{"compound": "tungsten phosphide", "space_group": "P-6m2", "method": "PBEsol", "volume [Å³/atom]": 14, "expt.": "WP (Pnma): volume = 14.39 Å³/atom (diffraction)"}
{"compound": "Ag1 In1 La2", "space_group": "Fm-3m", "method": "PBE", "volume [Å³/atom]": 30}
{"compound": "CaYS2", "space_group": "R-3m", "method": "r2SCAN", "volume [Å³/atom]": 22}
{"compound": "Cu3 P1 S2 Se2", "space_group": "Pmn21", "method": "r2SCAN+rVV10", "volume [Å³/atom]": 18}
{"compound": "AuCu3-type YIn3", "space_group": "Pm-3m", "method": "r2SCAN+rVV10", "volume [Å³/atom]": 24, "expt.": "volume = 24.33 Å³/atom (diffraction)"}
{"compound": "B1 Th4", "space_group": "Pm-3m", "method": "r2SCAN+rVV10", "volume [Å³/atom]": 29}
{"compound": "Al20 Ca1 Mg2", "space_group": "P3m1", "method": "r2SCAN", "volume [Å³/atom]": 17}
{"compound": "Ca3 Cu2 Si2", "space_group": "Immm", "method": "r2SCAN", "volume [Å³/atom]": 23}